Computed values

Compound; Space group; Case; Functional; Remark; Result; experiment
B2 RuAl; #221; ε = +1.6% along [001], all other strain components zero; GGA-PBEsol; -; softest optical mode frequency at q = 0 (negative if unstable) 311.8 1/cm; -
KBiF4; R-3m; -; r2SCAN meta-GGA; doubtful; average electron effective mass 1.33 m_0; -
cubic perovskite PbSnO₃; #221; with the lattice vectors of CaSnO₃; GLLB-SC; -; directional harmonic mean hole mass ⟨1/m_h*⟩⁻¹ 0.821 m_0; -
Pb1 S2 Se2 Sn3; -; two-dimensional crystal, +1.5% equibiaxial in-plane strain; GGA-PBE; doubtful; VBM depth below vacuum 4.46 eV; -
La1 O3 Sc1; #156; -; r2SCAN meta-GGA; -; volume 13.9 A^3/atom; La1 O3 Sc1 (Pnma): volume = 13.31 Å³/atom (diffraction)
Ba2 Hf1 O4; #139; uniaxially strained by -3% along [001]; GGA-PBEsol; without LO-TO splitting; ω_max(Γ) 597 1/cm; -
B2 N1 P1; #187; -; rev-vdW-DF2; -; "elastic constant C13 3.03 GPa; elastic constant C33 34.58 GPa; elastic constant C44 10.57 GPa"; -
Ca1 O6 Sr1 Ti1 Zr1; #85; uniaxially strained by +1.2% along [110]; GGA-PBE; -; volume 12.9 A^3/atom; -
ordered Hf₀.₅Zr₀.₅O₂; #59; -; GGA-PBEsol; -; calculated minimum direct band gap 4.123 eV; -
cuprite Cu₂O; -; under biaxial strain of +2.4% in the (001) plane; r2SCAN meta-GGA; -; "crystal density 6.139 g cm⁻³; average nearest-neighbor distance 1.847 Å; minimum first-shell coordination distance d_min of Cu 1.847 Å; distance from Cu to its farthest first-shell neighbor 1.847 Å; out-of-plane strain normal to (001) -4.309 %"; unstrained Cu2O (cuprite, Pn-3m): density = 6.1047 g/cm³ (299 K, X-ray density)
C2 Si1 W1; #186; under biaxial strain of -2% in the (0001) plane; MACE-MPA-0 (machine-learned potential); without LO-TO splitting; ω_max(Γ) 752 1/cm; -
CuAlF2Cl2; P4mm; -; DFT-LDA; doubtful; softest optical mode frequency at q = 0 (negative if unstable) -96.66 1/cm; -
Al2 N1 P1; #156; +1.5% (0001) biaxial strain, out-of-plane dimension fixed; r2SCAN meta-GGA; doubtful: so small a gap may close between the k-points; calculated E_gap 0.01 eV; -
Mo1 Se2 Te2 W1; #156; uniaxially strained by -0.8% along [1-100]; rev-vdW-DF2; -; "E_strained − E_unstrained 0.730 meV atom⁻¹; uniaxial stress (tension positive) -1.212 GPa"; -
Au1 Cu1 O1; #67; -; PBE+D3; doubtful: it relaxed to a cell whose proportions differ from the given one's by over 8%; ω_max(Γ) of the simulation cell 631.7 1/cm; -
ordered Mg₀.₅Cd₀.₅Te; #122; -; DFT-LDA; -; volume 32.4 A^3/atom; -
Ge4Te3Se; -; sheet; GGA-PBE; -; "length of lattice vector a 8.359 Å; b lattice parameter 8.749 Å; average nearest-neighbor distance 2.661 Å; vertical height h between the lowest and highest atoms 3.066 Å"; -
Ge2 Hf1 Si2 Ti1; #22; ε = -3% along [100], all other strain components zero; GGA-PBEsol; doubtful; E_strained − E_unstrained 13.19 meV atom⁻¹; -
Ag1 Zn1; #123; [110]–[001] shear strain: +4.5%; GGA-PBE; -; calculated E_gap 0.00 eV; unstrained Ag1 Zn1 (phase not stated): band gap = 0 eV (metallic, no gap)
Al1 Fe1 Hf1 Zr1; #216; -; GGA-PBE; -; "D(E) averaged from about 0.2 eV below to about 0.2 eV above E_F 1.372 states/eV per atom; mean magnitude of the group velocity on the Fermi surface 1.867 10⁵ m/s"; -
CaAg2GeO4; I-42m; +2.4% uniaxial strain along [100]; DFT-LDA; -; calculated E_gap 0.30 eV; -
Ag1 Al1 Co1 Cu1; #216; under 10 GPa pressure; GGA-PBEsol; doubtful; net spin moment 0.09 Bohr magnetons per atom; -
O6 Pb2 Ti1 Zr1; #99; under biaxial strain of -2.4% in the (001) plane; GGA-PBEsol; -; "E_strained − E_unstrained 6.970 meV atom⁻¹; mean biaxial stress (tension positive) -3.061 GPa"; -
Al6 S1 Se5; #8; -; PBE+D3(BJ); -; volume 24.0 A^3/atom; -